First-principles data

With SevenNet-0 (machine-learned potential), we obtain for IrPtNi2Si4 (Pm, No. 6) an incompressibility of 180 GPa. Calculations on CoNiAl2 (Cmcm, No. 63) ((001) biaxial strain, ε = +2%) with DFT-LDA yield a N(E) within ~0.2 eV of E_F of 0.739 states/eV per atom and a largest single-site spin moment (m_max) of 0.000 Bohr magnetons. With r2SCAN meta-GGA, we obtain for Zr4WSi5 (R-3m, No. 166) a ΔH_f of -0.50 eV/atom. With SevenNet-0 (machine-learned potential), we obtain for a sheet of MnGaAlTe4 a ΔH_f of -0.24 eV/atom. Calculations on SnGeSSe3 (P3m1) with PBE+D3(BJ) yield a unit-cell edge length a of 3.680 Å, a lattice parameter c of 11.81 Å, a ρ of 5.517 g/cc and an average distance from each atom to its closest neighbor of 2.613 Å. Calculations on Ti2Si3C5 (P3m1, No. 156) with DFT-LDA yield a hole effective mass (harmonic mean over directions) of 0.801 m_e. With SCAN, we obtain for TaNbCN (P3m1, No. 156) an atomic volume of 10.8 A^3/atom. When SiC (F-43m) is measured, the band gap is 2.2 eV (β (cubic, diamond-type)). Calculations on beta-silicon carbide with SCAN yield a calculated electronic band gap of 1.71 eV. With DFT (PBE), we obtain for ScGaN2 (P4/mmm, No. 123) ((001) biaxial strain, ε = +1.5%) a lattice strain Δd/d_0 of the (001) planes of -1.162 %. With PBE+U, we obtain for Zn2CrAs2O9 (P1, No. 1) a ΔH_f of -1.72 eV/atom. Calculations on Cs4Br3Cl (Im-3m, No. 229) with DFT (PBEsol) yield a ΔH_f of -1.92 eV/atom. Calculations on HfCoGe2Si2 (C2, No. 5) (pressure: 5 GPa) with DFT (PBEsol) yield a unit-cell edge length a of 4.736 Å, a b lattice parameter of 8.163 Å, a lattice parameter c of 5.019 Å, a ρ of 8.500 g/cc, an average distance from each atom to its closest neighbor of 2.588 Å and an average Co-site bond length (10 nearest neighbors) of 2.680 Å. Calculations on iron(II) selenide (FeSe) (P4/nmm, No. 129) with DFT-LDA (remark: doubtful) yield a N(E) within ~0.2 eV of E_F of 0.696 states/eV per atom and a mean Fermi velocity ⟨v_F⟩ of 2.683 10⁵ m/s. With PET-OMAD-S (machine-learned potential), we obtain for Ta4VC5 (I4/mmm, No. 139) an incompressibility of 299 GPa. Calculations on AlBN2 (R32, No. 155) with rev-vdW-DF2 yield a unit-cell edge length a of 4.866 Å, a lattice parameter c of 19.42 Å, a ρ of 2.469 g/cc and an average distance from each atom to its closest neighbor of 1.556 Å. Calculations on In2PAs (P3m1, No. 156) ((0001)-plane biaxial strain: +3%, cell clamped out of plane) with DFT (PBEsol) yield a strain energy of 20.27 meV per atom and a mean in-plane stress σ_∥ (positive = tensile) of 3.770 GPa. With DFT (PBEsol), we obtain for NaLiNb2O6 (R3) (+2% biaxial strain in the (11-20) plane, other dimensions held) a calculated electronic band gap of 3.08 eV. Calculations on Tl3VSe4 (I-43m, No. 217) with DFT (PBE) yield a static k value of 23.7. As measured, Bi2O3 (P-421c) has a volume of 16.91 Å³/atom (diffraction). Calculations on bismuth(III) oxide (Bi2O3) (R-3c, No. 167) with MACE-MPA-0 (machine-learned potential) yield an atomic volume of 17.0 A^3/atom. Calculations on K6RhCrF12 (R-3m, No. 166) with DFT-LDA yield an electron effective mass m* of 4.61 m_e. Experiment gives Cd (P63/mmc) a volume of 21.59 Å³/atom (diffraction). Calculations on Cd (Fm-3m) with DFT (PBE) yield an atomic volume of 22.5 A^3/atom. With GFN1-xTB (tight binding), we obtain for SiSn (P63mc, No. 186) a relative energy E_rel (reference: Cm structure) of 206.3 meV per atom. With AM05, we obtain for Mg3Ag2P2S (P4/mmm) an atomic volume of 17.9 A^3/atom. With PET-MAD-S 1.6 (machine-learned potential), we obtain for Pb2ZnTe3 (I4/mmm, No. 139) (pressure: 0.5 GPa) an atomic volume of 31.4 A^3/atom. With PET-OMat-S (machine-learned potential), we obtain for PtAuNi2Si2 (P3m1, No. 156) a G_VRH of 42.67 GPa, an E_VRH of 116.1 GPa, an elastic stiffness c11 of 230.4 GPa, an elastic stiffness c12 of 125.9 GPa, an elastic stiffness c13 of 107.1 GPa and an elastic stiffness c33 of 148.8 GPa. With r2SCAN meta-GGA, we obtain for HZO (HfZrO4) (Pc, No. 7) (+1% [100] uniaxial strain, lateral dimensions fixed) a calculated electronic band gap of 4.33 eV. Calculations on TaNiAl2 (I4/mmm, No. 139) (pressure: 3 GPa) with DFT (PBEsol) yield a ΔV/V_0 of -1.829 %. With rev-vdW-DF2, we obtain for SnCd3Se2Te2 (P4mm, No. 99) ([110] axis strained uniaxially by -1.6%) a unit-cell edge length a of 4.200 Å, a lattice parameter c of 11.98 Å, a ρ of 6.832 g/cc, an average distance from each atom to its closest neighbor of 2.887 Å, a shortest Se nearest-neighbour distance of 2.830 Å and a maximum first-shell bond length around selenium of 2.999 Å. With RPBE, we obtain for CuMgSe2 (R3m) (-1% uniaxial strain along [0001]) an atomic volume of 25.6 A^3/atom. With DFT (PBEsol), we obtain for TiNbCN (R3m, No. 160) an atomic volume of 10.2 A^3/atom. In the lab, AlN (P63mc) shows a band gap of 6.0 eV (direct). Calculations on wurtzite AlN (P63mc) with HSE06 hybrid DFT yield a calculated electronic band gap of 5.73 eV. With LDA (VWN), we obtain for Sc2InGaS6 (Cm) a calculated direct gap E_g,dir of 1.597 eV.